Computed values

Within GGA-PBEsol, TiNb2N3 [No. 12] (+1.5% equibiaxial strain in (001), other strain components zero) is found to have a density of states within about 0.4 eV of the Fermi energy of 0.458 states/eV per atom, an energy difference ΔE with respect to the unstrained lattice of 10.62 meV/atom and a mean biaxial stress (tension positive) of 10.69 GPa.
Within GGA-PBEsol, Sr2RuO4 (distrontium ruthenate) [No. 69] (using the Ca2RuO4 cell parameters) (remark: doubtful: the cell's symmetry or starting geometry may have kept it from a lower structure) is found to have an average nearest-neighbor distance of 2.045 angstrom and an average distance from the Sr site to its 7 nearest neighbors of 2.577 angstrom.
Within GGA-PBE, CuAlTi2O6 [R3] (-2% uniaxial strain along [1-100]) is found to have a computed min. direct gap of 1.014 eV.
Within PET-OMAD-S (machine-learned potential), Ge2Sn2Se3S [No. 139] (under an applied pressure of 1 GPa) is found to have an atomic volume of 23.0 Å³/atom.
wurtzite SiGe [No. 186] (under uniaxial strain of +2.4% in the [11-20] direction, other dimensions fixed) was studied in PET-OMAD-S (machine-learned potential) (remark: without LO-TO splitting), where its highest Γ-point phonon frequency equals 390 cm⁻¹. Experimentally, Si0.5Ge0.5 (diamond-type random alloy, Fd-3m) has a highest zone-centre phonon of 490 cm⁻¹ (film, 300 K, Raman scattering).
Within rSCAN, SnGe2SiO8 [Pm] (-4.5% uniaxial strain along [010], other dimensions held) is found to have a hole effective mass m_h* harmonically averaged over directions of 1.364 m_e.
Ba2SbI [No. 123] was studied in GGA-PBE, where its enthalpy of formation equals -1.36 eV per atom.
Within PW91, NbRu2Mn [No. 225] is found to have an enthalpy of formation of -0.16 eV per atom.